| Crystal | Space group | System | Functional | Remark | Result | expt. |
|---|---|---|---|---|---|---|
| Tm<sub>13</sub>In<sub>2</sub> | #12 | (10-1) facet | DFT (r2SCAN) | - | electron work function 3.2 eV | - |
| Ba2AsBr | R-3m | - | DFT (r2SCAN) | - | calculated density 4.57 g/cm^3; decomposition energy ΔE<sub>d</sub> (compound minus competing phases) -59 meV/atom; cohesive energy 3.96 eV atom⁻¹ | - |
| CdZnGe<sub>2</sub>Sb<sub>4</sub> | #82 | - | hybrid DFT (HSE06) | - | calculated smallest valence-to-conduction band separation at the same k-point 0.25 eV; calculated E<sub>gap</sub> with SO coupling 0.00 eV | - |
| PmIr2P2 | P4/nmm | - | DFT (r2SCAN) | - | E<sub>f</sub> -1.1 eV atom⁻¹ | - |
| YRh5 | P6/mmm | (20-21) surface | DFT (r2SCAN) | - | electron work function 4.3 eV | - |
| YMgCo2Ni2 | Imm2 | (011) surface | DFT (r2SCAN) | - | O adsorption energy (r2SCAN) -1.576 eV | - |
| Zn<sub>24</sub>V<sub>15</sub>SbO<sub>64</sub> | #8 | - | DFT (r2SCAN) | - | calculated band gap E<sub>g</sub> 3.1 eV | - |
| CdZn4Se5 | R3m | - | HSE06 with spin-orbit coupling where it matters, at 300 K | - | valence-band DOS effective mass m<sub>d</sub>* from HSE06 0.83 m_0 | - |
| LaPd2Ga | Pnma | (100) surface | DFT (r2SCAN) | - | electron work function 2.6 eV | - |
| CdAlAsSe | #160 | (11-20) facet | r2SCAN+rVV10 | - | surface energy γ 0.7 J m⁻² | - |
| MgZr<sub>3</sub>Zn<sub>4</sub> | #139 | (100) facet | DFT (r2SCAN) | on (100), O next to Zr, H to Zn and Zr | dissociative chemisorption energy of H<sub>2</sub>O with fragments on neighbouring sites at the r²SCAN level -2.26 eV | - |
| BiMnO(AsO<sub>4</sub>) | #2 | - | DFT (r2SCAN) | - | bulk modulus K 62 GPa | - |
| Nb10C7 | C2/m | interstitial N | DFT (r2SCAN) | - | single-atom nitrogen binding energy in the host 2.46 eV; relaxation volume of one N interstitial 0.2 Å^3; change in total magnetization of the cell upon insertion of one N atom 0.00 μB | - |
| RhSn8Ge15O48 | P1 | - | DFT (r2SCAN) | the magnetic order is undecided | largest local moment 0.47 μB; μ<sub>0M</sub> 0.01 T; energetic preference for ferromagnetism over the lowest-lying alternative ordering 0.0 meV per magnetic atom | - |
| ordered Ga<sub>0.2</sub>Al<sub>0.8</sub>Sb | #44 | atoms: as cut | G0W0@r2SCAN | - | calculated G₀W₀ gap 1.78 eV | Ga0.2Al0.8Sb (alloy, F-43m): band gap 1.49 eV (300 K, cast ingot, p-type 8.6e17 to 2.8e18 cm-3, optical) |
| antiperovskite Sr<sub>3</sub>PbO | - | (211) facet | RPBE | - | DFT-RPBE adsorption energy E<sub>ad</sub> of molecularly adsorbed CO -0.52 eV | - |
| In<sub>8</sub>MoAs<sub>7</sub>S<sub>32</sub> | #82 | - | hybrid DFT (HSE06) | - | calculated band gap E<sub>g</sub> 1.5 eV | - |
| Ni6SnSi | P4/mmm | (112) surface | RPBE | - | E<sub>ads</sub> of CO (RPBE) -1.74 eV | - |
| Pt3Ge2 | Cmcm | - | DFT-PBEsol | - | calculated density 15.18 g/cm^3; decomposition energy ΔE<sub>d</sub> (compound minus competing phases) 8 meV/atom; density of states at the Fermi energy 0.37 per eV per atom | - |
| Ti<sub>4</sub>AlC<sub>3</sub> | #194 | dilute In dopant | DFT (r2SCAN) | - | solution energy of In -0.38 eV; enthalpy of solution of In at saturation 0.03 eV; ΔV per In atom 3.6 Å^3 | - |
| Gd<sub>7</sub>Sc<sub>8</sub>OsO<sub>16</sub> | #160 | - | DFT (r2SCAN) | - | calculated density 5.88 g/cm^3; decomposition energy ΔE<sub>d</sub> (compound minus competing phases) 408 meV/atom; cohesive energy 6.37 eV atom⁻¹ | - |
| Pd3CuGa4 | R3 | - | DFT (r2SCAN) | - | calculated density 9.49 g/cm^3; decomposition energy ΔE<sub>d</sub> (compound minus competing phases) 6 meV/atom; cohesive energy 3.96 eV atom⁻¹; density of states at the Fermi energy 0.17 per eV per atom | - |
| La2Pt3Sn5 | Ibam | - | DFT (r2SCAN) | - | magnetic moment 0.0 μB/atom | - |
| PbSi<sub>3</sub>Te<sub>4</sub> | #221 | - | r2SCAN+rVV10 | - | calculated density 6.14 g/cm^3; decomposition energy ΔE<sub>d</sub> (compound minus competing phases) 368 meV/atom; cohesive energy 3.26 eV atom⁻¹; density of states at the Fermi energy 0.05 per eV per atom | - |
| Sc<sub>3</sub>SbTe<sub>2</sub> | #166 | neutral Sc vacancy (V<sub>Sc</sub>), Sc-rich | r2SCAN+rVV10 | - | E<sub>f</sub> 0.8 eV | - |
| CdZnTe2 | I-42d | gap: HSE06, wavelength: 589, thickness: 500 | r2SCAN with independent particles and HSE06's gap, at long wavelengths | - | n(0) (IPA) 2.71; long-wavelength birefringence in the independent-particle approximation 0.017 | - |
| Ge2SiO6 | Ibam | (110) surface | DFT (r2SCAN) | - | surface energy γ 1.0 J m⁻² | - |
| GdAg<sub>2</sub>Au | #59 | neutral Ag vacancy (V<sub>Ag</sub>), Ag-rich | DFT (r2SCAN) | - | E<sub>f</sub> 0.7 eV | - |
| Sc6AsS5 | C2/m | - | DFT (r2SCAN) | - | calculated band gap E<sub>g</sub> 0.0 eV | - |
| HfTeO<sub>5</sub> | #9 | - | DFT (r2SCAN) | - | modulus of elasticity in shear 69 GPa; tensile modulus 174 GPa | - |
| MnGeTe3 | R-3 | - | r2SCAN+rVV10 | - | energy barrier for interlayer sliding 2.12 meV/Å^2; interlayer slip barrier (harder-to-shear interface if there are two) 2.12 meV/Å^2 | - |
| Sr<sub>5</sub>Mo<sub>2</sub>N<sub>7</sub> | #2 | - | DFT (r2SCAN) | - | mean atomic volume 18 A^3/atom | volume 17.53 Å³/atom (diffraction) |